First-principles data

formula  symmetry  system  functional  remark  result  experimental value
HfZrTi2Te8  P2/m  -  LDA  doubtful  DOS near E_F (about ±0.4 eV) 0.404 states/eV per atom  -
Sb4Se3SI4  No. 6  -  PBE+D3(BJ)  -  unit-cell parameter a 8.587 Å; cell parameter along the b axis 4.096 Å; length of lattice vector c 10.32 Å; mass density 5.779 g/cm³; nearest-neighbor distance averaged over all atoms 2.792 Å; angle β between the conventional lattice vectors a and c 90.40 deg  -
GaAlO3  No. 161  -  PBEsol  -  unit-cell parameter a 4.888 Å; length of lattice vector c 13.20 Å; mass density 5.280 g/cm³; nearest-neighbor distance averaged over all atoms 1.885 Å; distance from gallium to the closest atom in its first coordination shell 1.916 Å; d_max from Ga to its first coordination shell 2.090 Å  -
Hf2ZrSSe5  No. 156  (0001) plane strained biaxially by +0.8%  HSE06  -  calculated band gap 1.01 eV  -
CrFeO3  No. 161  -  PBE  -  unit-cell parameter a 5.017 Å; length of lattice vector c 13.62 Å; mass density 5.230 g/cm³; nearest-neighbor distance averaged over all atoms 1.949 Å  CrFeO3 (R-3c): density = 5 g/cm³
Al2NP  No. 31  -  LDA (VWN)  -  calculated band gap 0.15 eV  -
AsGaAl2N4  No. 111  -  SevenNet-l3i5 (machine-learned potential)  -  volume per atom 12.0 Å³ per atom  -
rock-salt NaBr  -  (001) plane strained biaxially by +2.4%  PBE  -  E_strain 3.109 meV per atom; average in-plane stress (tensile positive) 0.908 GPa  -
Pb2ZrHfO6  No. 99  -  PBE  doubtful  length of lattice vector c 8.545 Å  -
HfIrSi2  No. 51  -  PET-OMat-S (machine-learned potential)  -  volume per atom 16.0 Å³ per atom  -
perovskite LaLuO3  -  -  PBEsol  -  volume per atom 14.4 Å³ per atom  -
PbSiP2  No. 160  -  optB88-vdW  -  lowest q = 0 optical phonon frequency ν_opt (minus sign if imaginary) 64.45 cm^-1  -
Al3SbAs2  No. 156  -4.5% equibiaxial strain in (0001), other strain components zero  LDA  -  E_strain 55.73 meV per atom; average in-plane stress (tensile positive) -8.990 GPa  -
Ta5C6  No. 193  in the Ta5N6 lattice  LDA  -  calculated band gap 0.00 eV  -
AlB3N4  Imm2  -  rVV10  -  volume per atom 10.3 Å³ per atom  -
CrFeAlSb  No. 4  +2% [001] uniaxial strain  r2SCAN  doubtful: the average over energy may be far from the value at the Fermi level itself, and can even change the other way  DOS near E_F (about ±0.2 eV) 0.521 states/eV per atom; spin polarization near the Fermi level -16.35 %  -
InGaSbAs  No. 160  -  PET-MAD-S 1.6 (machine-learned potential)  -  volume per atom 28.8 Å³ per atom  -
SnGeSi4N8  Pm  -  PBEsol  -  calculated band gap 2.69 eV  -
InGa2AlS6  No. 146  -  LDA  doubtful: it includes the strain energy of another functional's geometry  ΔE_f -0.78 eV atom⁻¹  -
rock-salt BaO  Fm-3m  -  PET-OMat-S (machine-learned potential)  -  incompressibility 68 GPa  bulk modulus = 66.2 GPa (halite, isothermal)
Hg2SeTe  No. 115  +3.6% [110]/[001] shear strain  PET-OMat-S+D3(BJ) (machine-learned potential)  without LO-TO splitting  highest optical phonon frequency at Γ 150 cm^-1  -
W2SSe3  No. 31  (001) plane strained biaxially by -0.75%  MACE-MPA-0+D3(BJ) (machine-learned potential)  -  volume per atom 19.9 Å³ per atom  -
CaHgOS  No. 186  -  PBEsol  -  θ_D from the mean sound velocity 226.6 K  -
defect chalcopyrite CdAl2S4  I-4  +2.4% biaxial strain in the (110) plane  PBEsol  -  volume per atom 22.8 Å³ per atom  unstrained CdAl2S4 (I-4): volume = 22.82 Å³/atom (diffraction)
A15 V3Si  -  (001) plane strained biaxially by +1%  r2SCAN  doubtful: the average over energy may be far from the value at the Fermi level itself, and can even change the other way  DOS near E_F (about ±0.2 eV) 1.309 states/eV per atom  -
CuI  -  2D slab, uniaxial strain of +1.5% in the sheet plane, transverse to the shortest primitive vector  PBE  -  E_strain 0.472 meV per atom; uniaxial stress (tension positive) 0.308 N/m  -
VCo3Si8  No. 65  -  PBE  -  volume per atom 13.7 Å³ per atom  -
In2GaP3  P3m1  +2.4% shear strain between [1-100] and [11-20]  MACE-MPA-0 (machine-learned potential)  -  E_strain 1.499 meV per atom; shear stress 0.806 GPa  -
SnMoO4F2  Pmmm  at 6 GPa  WC  -  volume per atom 14.9 Å³ per atom  -
B1 ScN  -  -  r2SCAN+SOC  -  VRH Poisson's ratio 0.189; v_L (polycrystal) 10.15 km/s; shear sound speed (polycrystalline) 6.286 km/s; θ_D from the mean sound velocity 915.7 K  Debye temperature = 721 K
TiTaSi4  C2/m  +1% biaxial strain in the (001) plane  PBEsol  -  d_max from Ti to its first coordination shell 2.866 Å; ε_⊥ (normal to the (001) plane) -0.756 %  -
Li2InPb  No. 225  -  MACE-MPA-0 (machine-learned potential)  -  lowest q = 0 optical phonon frequency ν_opt (minus sign if imaginary) 66.62 cm^-1  -